At the MACE-MPA-0+D3(BJ) (machine-learned potential) level, ZnBiI (Cmcm) (+0.8% uniaxial deformation along [001]) shows a V/N of 34.3 Å3/atom. At the HSE06+D3(BJ) level, Hf3Se4Te2 (C2/m) (ε_biax = -1.5% in the (100) plane) shows a V/N of 25.0 Å3/atom. At the PET-MAD-S 1.6 (machine-learned potential) level, Hf2NbN3 (Immm) shows a V/N of 11.4 Å3/atom. According to HSE06, Cd5ZnTeS3Se2 (Cm) has a V/N of 27.1 Å3/atom. According to PET-OMAD-S (machine-learned potential), HgZnTe2 (I-42d) (under an applied pressure of 1.5 GPa) has a V/N of 30.1 Å3/atom. At the optB86b-vdW level, NiAs-type IrSn (P63/mmc) shows a V/N of 19.6 Å3/atom. When it is measured, the volume is 19.05 Å³/atom (diffraction). According to r2SCAN, ZnCdAs2P2 (P1) has a V/N of 21.8 Å3/atom. At the r2SCAN+D3(BJ)-ATM level, digallium triselenide (Ga2Se3) (Cmc21) shows a V/N of 23.4 Å3/atom. As measured, Ga2Se3 (Cc) has a volume of 24.56 Å³/atom (diffraction). According to r2SCAN, VCu (P4/mmm) has a V/N of 12.2 Å3/atom. According to r2SCAN, ZrGaGe2 (I4/mmm) has a V/N of 17.8 Å3/atom. According to PET-OMAD-S (machine-learned potential), CsRb3I8 (Cm) has a V/N of 50.5 Å3/atom. According to r2SCAN, MgPb4Te2S2Se (C2/m) has a V/N of 28.6 Å3/atom. According to r2SCAN, La2NiGa (R3m) has a V/N of 24.8 Å3/atom. According to PBEsol, Ba4OSe3 (R-3m) has a V/N of 30.8 Å3/atom. According to HSE06, Ga3Al2N4P (Cm) (ε_biax = +2% in the (010) plane) has a V/N of 12.8 Å3/atom. According to PET-OMAD-S+D3(BJ) (machine-learned potential), Cs2BaSrAsSb (Pmm2) has a V/N of 42.1 Å3/atom. According to PET-OMat-S (machine-learned potential), LiAgPb2I6 (R3) (under an applied pressure of 4 GPa) has a V/N of 33.4 Å3/atom. According to r2SCAN, Fr2ZnF5 (P4/mmm) (-2% uniaxial deformation along [110]) has a V/N of 22.5 Å3/atom. According to r2SCAN+D3(BJ), Rb2CdF2I2 (I4/mmm) has a V/N of 27.9 Å3/atom. According to PBEsol, ScPd (Pm-3m) has a V/N of 17.4 Å3/atom. When it is measured, the volume is 17.69 Å³/atom (diffraction). According to r2SCAN+rVV10, VCu3 (Fm-3m) has a V/N of 11.8 Å3/atom. At the r2SCAN level, Hf2GaSb3 (P-4m2) shows a V/N of 22.1 Å3/atom. At the HSE06 level, MgZnSn2Se3Te (Cm) shows a V/N of 28.0 Å3/atom. At the r2SCAN level, wurtzite gallium(III) phosphide (P63mc) shows a V/N of 20.3 Å3/atom. Measurements on GaP (F-43m) find a volume of 20.24 Å³/atom (diffraction). At the OFR2 level, Mg2Sc2Ni (I4/mmm) (ε_biax = +2% in the (001) plane) shows a V/N of 20.1 Å3/atom. At the GAM level, ZrPb2CGe2 (I-4m2) shows a V/N of 25.3 Å3/atom. According to AM05, BaAl2O4 (Ama2) has a V/N of 14.8 Å3/atom. When BaAl2O4 (P6322) is measured, the volume is 14.88 Å³/atom (diffraction). At the rVV10 level, beryllium sulphide (BeS) (R-3m) shows a V/N of 15.8 Å3/atom. According to rMS-RPBEl, Ni2WCu (P4/mmm) has a V/N of 12.1 Å3/atom. At the r2SCAN level, GeSi5C2 (Pmm2) (+3.6% uniaxial strain along [100]) shows a V/N of 15.2 Å3/atom. At the r2SCAN level, CdZn4S5 (R3m) shows a V/N of 20.6 Å3/atom. According to PET-MAD-S 1.6 (machine-learned potential), orthorhombic tungsten monoboride has a V/N of 10.3 Å3/atom. In the lab, WB (I41/amd) shows a volume of 10.27 Å³/atom (diffraction).